First-principles data

CaMgMo$_{2}$O$_{8}$ (space group P-3m1); r2SCAN meta-GGA; ε$_{∞}$: 3.07; lowest zone-center optical phonon frequency: -14 cm^-1; frequency of the highest optical mode at the Γ point (LO–TO splitting included): 979 cm^-1
Cs$_{2}$AgBr$_{4}$ (space group I4/mmm); r²SCAN+rVV10; cell volume per atom: 36.2 Å³/atom
CeCoSi$_{3}$ (space group I4mm); r2SCAN meta-GGA; cell volume per atom: 16.0 Å³/atom
bismuth selenide bromide (space group Pmn2$_{1}$); r²SCAN+rVV10; calculated Kane energy E$_{P}$ of the lowest direct interband transition: 0.41 eV; calculated absorption onset relative to the band gap: 0.25 eV
KNa2 (space group P63/mmc); anisotropic Eliashberg theory in PBEsol; superconducting critical temperature T$_{c}$ (anisotropic Migdal–Eliashberg): 0.0 K
Mg3AuCd3Ga2 (space group P-62m); r2SCAN meta-GGA; formation energy: -0.17 eV per atom
LiBeSb (space group F-43m); r2SCAN meta-GGA; electron DOS mass: 0.72 m_e; smallest principal value of the conduction-band effective mass tensor: 0.31 m_e; effective electron mass m$_{n}$* in the direction of largest mass: 0.31 m_e; CB to CB+1 separation ΔE at the CBM k-point: 0.95 eV; hole density-of-states effective mass: 0.90 m_e; m$_{h}$* along the lightest direction: 0.24 m_e
K$_{2}$TiO$_{2}$F$_{2}$ (space group Fmm2); r²SCAN+rVV10; lowest zone-center optical phonon frequency: 139 cm^-1; frequency of the highest optical mode at the Γ point (LO–TO splitting included): 784 cm^-1
La3Si3H2 (space group Cmcm); r²SCAN+rVV10 (remark: the magnetic order is undecided); magnetization M: 0.08 Bohr magnetons per atom
Tl$_{4}$SnSe$_{3}$ (space group I4cm); r²SCAN+rVV10; calculated density: 8.47 g/cm^3; energy relative to competing phases: 16 meV per atom; E$_{coh}$: 3.03 eV per atom [measured: Tl4SnSe3 (tetragonal, P4/ncc): density = 8.43 g/cm³ (calculated from lattice parameters, X-ray)]
CaGeN (space group P4/nmm); r²SCAN+rVV10; minimum plasma frequency over polarization directions: 1.72 eV; α$_{sol}$ (flat surface): 40 %; luminous transmittance T$_{lum}$ at a film thickness of 20 nm: 60 %
W$_{3}$NiB$_{3}$ (space group Cmcm); r2SCAN meta-GGA; calculated density: 14.85 g/cm^3; energy relative to competing phases: -8 meV per atom; E$_{coh}$: 7.17 eV per atom; electronic DOS g(E$_{F}$): 0.28 per eV per atom
SbBO$_{3}$ (space group P2$_{1}$); rev-vdW-DF2; cell volume per atom: 14.1 Å³/atom
GeBrCl (space group Pmm2); optB86b-vdW; cell volume per atom: 27.5 Å³/atom
GaS (space group R-3m); vdW-DF-cx; cell volume per atom: 21.6 Å³/atom [measured: GaS (P63/mmc): volume = 21.57 Å³/atom (diffraction)]
Li$_{2}$Cu$_{2}$CoO$_{5}$ (space group C2/m); r²SCAN+U; cell volume per atom: 8.5 Å³/atom
antiperovskite SrPt$_{3}$P; r2SCAN meta-GGA; 300 K resistivity of 8-nm-wide square nanowires calculated with the r²SCAN functional: 190.1 μΩ cm
Tl$_{3}$SbS$_{3}$ (space group R3m); DFT (PBE); formation energy: -0.30 eV per atom
K$_{3}$CuAu$_{2}$As$_{2}$ (space group C2/m); HSE06 hybrid DFT; calculated E$_{g}$ (direct): 1.41 eV
RbCa4P3 (space group R-3m); HSE06 hybrid DFT; calculated E$_{g}$ (direct): 1.84 eV
CaPb4(PO4)3(OH) (space group P3); r2SCAN meta-GGA; magnetization M: 0.00 Bohr magnetons per atom
indium sesquitelluride (space group Cc); r²SCAN+rVV10; formation energy: -0.42 eV per atom [measured: In2Te3 (F-43m): formation enthalpy = -47.4 kcal/mol, or -0.411 eV/atom (298 K, combustion calorimetry)]
K$_{3}$Ni(CN)$_{3}$ (space group P6$_{3}$/m); r2SCAN meta-GGA; cell volume per atom: 21.8 Å³/atom
LaGaTeO6 (space group P312); HSE06 hybrid DFT; calculated energy gap: 5.29 eV
AlIBr2 (space group Cm), temperature: 300, carriers: holes, doping: 19; derived from HSE06 and from r²SCAN's bands with HSE06's correction to the gap (with spin-orbit coupling); calculated E$_{g}$ (with SOC): 3.36 eV
Dy$_{3}$WO$_{6}$(BO$_{3}$) (space group P6$_{3}$); r2SCAN meta-GGA; maximum thickness-mode coupling k_t² for longitudinal bulk acoustic waves: 1.7 %; largest d$_{33}$ over all crystal orientations: 4.6 pC/N; e$_{33}$,max: 0.71 C/m²; max. clamped-film piezoelectric constant e31,f: 0.72 C/m²; piezoelectric voltage coefficient g$_{33}$ along the direction of its maximum: 34.0 mV m/N; (e$_{31}$,f²/ε)_max: 3.8 GPa
Na$_{2}$Li(NO$_{3}$)$_{3}$ (space group Cc); r2SCAN meta-GGA; calculated density: 2.33 g/cm^3; energy relative to competing phases: 8 meV per atom; E$_{coh}$: 3.91 eV per atom
Ca$_{3}$MgSi$_{2}$ (space group Pmn2$_{1}$); r²SCAN+rVV10; electron DOS mass: 0.58 m_e; smallest principal value of the conduction-band effective mass tensor: 0.19 m_e; effective electron mass m$_{n}$* in the direction of largest mass: 1.09 m_e; CB to CB+1 separation ΔE at the CBM k-point: 0.33 eV; hole density-of-states effective mass: 0.63 m_e; m$_{h}$* along the lightest direction: 0.20 m_e
Na2HgGeO4 (space group I-4); r2SCAN meta-GGA; dimensionless Fröhlich parameter α (electrons): 2.04; large electron polaron binding energy: 92.2 meV; Fröhlich α$_{h}$: 7.63; ⟨ħω_LO⟩: 44 meV; electronic dielectric constant used for the polaron calculation: 3.50; static relative permittivity ε$_{s}$ entering the polaron model: 9.0
ThC$_{4}$ (space group C2/m); r2SCAN meta-GGA; formation energy: -0.14 eV per atom
calcium subnitride (space group R-3m); DFT (PBEsol); formation energy: -0.84 eV per atom
NiGeSe (space group Pmn2$_{1}$); r²SCAN+rVV10; calculated density: 7.05 g/cm^3; E$_{coh}$: 4.23 eV per atom; electronic DOS g(E$_{F}$): 0.254 per eV per atom